DFT results

Calculations on Co2ZnSi (P4/mmm) with r2SCAN yield a largest atomic moment of 0.62 μB, a magnetisation of 0.00 T, a size of the spin polarisation at Fermi level of 0.00 % and a lead of parallel spins over the best other order of -13 meV per magnetic atom.
Calculations on MnNi5 (Cmmm) with r2SCAN yield a largest atomic moment of 3.54 μB, a magnetisation of 1.24 T and a lead of parallel spins over the best other order of 54 meV per magnetic atom.
Calculations on Nb2O6Sc (P21/c) with r2SCAN (remark: the magnetic order is undecided) yield a largest atomic moment of 0.31 μB, a magnetisation of 0.11 T, a size of the spin polarisation at Fermi level of 73 % and a lead of parallel spins over the best other order of 0.0 meV per magnetic atom.
Calculations on Cl8In2Mn3 (C2/m) with r2SCAN yield a largest atomic moment of 4.44 μB, a magnetisation of 0.00 T and a lead of parallel spins over the best other order of -2 meV per magnetic atom.
Calculations on IrNa4O5 (I4) with r2SCAN yield a largest atomic moment of 1.03 μB, a magnetisation of 0.00 T and a lead of parallel spins over the best other order of -25 meV per magnetic atom.
Calculations on Al3Y2 (Fdd2) with r2SCAN yield a largest atomic moment of 0.03 μB, a magnetisation of 0.02 T and a size of the spin polarisation at Fermi level of 13 %.
With r2SCAN+U, we obtain for O6Sc3V (R-3) (remark: the magnetic order is undecided) a largest atomic moment of 1.53 μB and a magnetisation of 0.00 T.
Calculations on La5GaSn2 (I4/mcm) with r2SCAN yield a largest atomic moment of 0.35 μB, a magnetisation of 0.12 T, a size of the spin polarisation at Fermi level of 44 % and a lead of parallel spins over the best other order of 7 meV per magnetic atom.
Calculations on Ge2NiU2 (C2/m) with r2SCAN yield a largest atomic moment of 1.69 μB, a magnetisation of 0.00 T and a size of the spin polarisation at Fermi level of 0.00 %.
With r2SCAN+rVV10, we obtain for AuPt8 (P-3m1) (remark: the magnetic order is undecided) a largest atomic moment of 0.27 μB, a magnetisation of 0.15 T, a size of the spin polarisation at Fermi level of 13 % and a lead of parallel spins over the best other order of 0.0 meV per magnetic atom.
Calculations on Dy3Se2 (R-3m) with r2SCAN+rVV10 (remark: 4f moments left out) yield a largest atomic moment of 0.16 μB, a magnetisation of 0.09 T and a size of the spin polarisation at Fermi level of 40 %.
Calculations on Ba2Cr2O13Ti4 (C2/m) with r2SCAN yield a largest atomic moment of 2.31 μB, a magnetisation of 0.00 T and a lead of parallel spins over the best other order of -14 meV per magnetic atom.
With r2SCAN, we obtain for TaAu3 (Pm-3m) a largest atomic moment of 1.08 μB, a magnetisation of 0.00 T, a size of the spin polarisation at Fermi level of 0.00 % and a lead of parallel spins over the best other order of -31 meV per magnetic atom.
With r2SCAN, we obtain for Co3Ge2 (Pmma) a largest atomic moment of 1.79 μB, a magnetisation of 0.49 T, a size of the spin polarisation at Fermi level of 25 % and a lead of parallel spins over the best other order of 11 meV per magnetic atom.
Calculations on Al4Fe2O9 (P-3c1) with r2SCAN+U yield a largest atomic moment of 3.97 μB, a magnetisation of 0.00 T and a lead of parallel spins over the best other order of -7.5 meV per magnetic atom.
With PBEsol, we obtain for lacunar spinel AlMo4S8 (F-43m) a largest atomic moment of 0.15 μB, a magnetisation of 0.05 T, a size of the spin polarisation at Fermi level of 59 % and a lead of parallel spins over the best other order of 4 meV per magnetic atom.
With r2SCAN, we obtain for AuPd2Ti2 (Cmcm) (remark: the magnetic order is undecided) a largest atomic moment of 0.16 μB, a magnetisation of 0.00 T, a size of the spin polarisation at Fermi level of 0.00 % and a lead of parallel spins over the best other order of -4 meV per magnetic atom.
With r2SCAN, we obtain for GdAg2In (Fm-3m) a largest atomic moment of 7.13 μB, a magnetisation of 0.00 T, a size of the spin polarisation at Fermi level of 0.00 % and a lead of parallel spins over the best other order of -14 meV per magnetic atom.
Calculations on Ga3Ni4Sc2 (R-3m) with r2SCAN (remark: the magnetic order is undecided) yield a largest atomic moment of 0.42 μB, a magnetisation of 0.09 T, a size of the spin polarisation at Fermi level of 10 % and a lead of parallel spins over the best other order of 0.0 meV per magnetic atom.
With r2SCAN, we obtain for Ba2INi2 (R-3m) (remark: the magnetic order is undecided) a largest atomic moment of 0.42 μB, a magnetisation of 0.04 T, a size of the spin polarisation at Fermi level of 22 % and a lead of parallel spins over the best other order of 0.0 meV per magnetic atom.
Calculations on CoSeI (Pmmn) with r2SCAN+rVV10 (remark: the magnetic order is undecided) yield a largest atomic moment of 0.22 μB, a magnetisation of 0.01 T and a lead of parallel spins over the best other order of 1 meV per magnetic atom.
With r2SCAN, we obtain for IrMn3Zr2 (R-3m) (remark: the magnetic order is undecided) a largest atomic moment of 3.21 μB, a magnetisation of 0.29 T, a size of the spin polarisation at Fermi level of 15 % and a lead of parallel spins over the best other order of -9 meV per magnetic atom.
Calculations on D022 Pt3V (I4/mmm) with r2SCAN yield a largest atomic moment of 1.37 μB, a magnetisation of 0.00 T, a size of the spin polarisation at Fermi level of 0.00 % and a lead of parallel spins over the best other order of -21 meV per magnetic atom. Experimentally, Pt3V (I4/mmm) has a saturation moment per atom of 0.025 μB (4.2 K, high-field magnetization to 150 kOe). Experimentally, Pt3V (phase not stated) has an ordered moment of 1 μB (for V, 1.7 K, atomically ordered).
With r2SCAN, we obtain for AuGa3V12 (Pmmm) a largest atomic moment of 1.11 μB, a magnetisation of 0.00 T, a size of the spin polarisation at Fermi level of 0.00 % and a lead of parallel spins over the best other order of -28 meV per magnetic atom.
With r2SCAN+U+rVV10, we obtain for Mg2NiO6W (R3) a largest atomic moment of 1.69 μB, a magnetisation of 0.00 T and a lead of parallel spins over the best other order of -4 meV per magnetic atom.
With r2SCAN+U, we obtain for K4CoMo3O12 (P-1) a largest atomic moment of 2.54 μB, a magnetisation of 0.00 T and a lead of parallel spins over the best other order of -1 meV per magnetic atom.
With r2SCAN+U, we obtain for tetragonal strontium nickel tungstate a largest atomic moment of 1.71 μB, a magnetisation of 0.00 T and a lead of parallel spins over the best other order of -13 meV per magnetic atom. In the lab, Sr2NiWO6 (I4/m) shows an ordered moment of 1.9 μB (for Ni, give or take 0.2, at 1.5 K, by neutron diffraction, on a powder).
Calculations on Fe7Ti5O18 (P1) with r2SCAN+U+rVV10 yield a largest atomic moment of 3.93 μB, a magnetisation of 0.74 T and a lead of parallel spins over the best other order of -44 meV per magnetic atom.
Calculations on Cu2O6SrY2 (I4/mmm) with r2SCAN+U yield a largest atomic moment of 0.59 μB, a magnetisation of 0.00 T and a lead of parallel spins over the best other order of -184 meV per magnetic atom.
Calculations on AlTh (Cmcm) with r2SCAN yield a largest atomic moment of 0.15 μB, a magnetisation of 0.00 T, a size of the spin polarisation at Fermi level of 0.00 % and a lead of parallel spins over the best other order of -6 meV per magnetic atom.
Calculations on chrysoberyl-type beryllium chromite with r2SCAN+U yield a largest atomic moment of 2.46 μB, a magnetisation of 0.00 T and a lead of parallel spins over the best other order of -13 meV per magnetic atom. When BeCr2O4 (Pnma) is measured, the ordered moment is 1.55 μB (for Cr, 4.2 K, Cr I site).
With r2SCAN, we obtain for CaLaCrTiO6 (Pc) a largest atomic moment of 2.33 μB, a magnetisation of 0.00 T and a lead of parallel spins over the best other order of -18 meV per magnetic atom.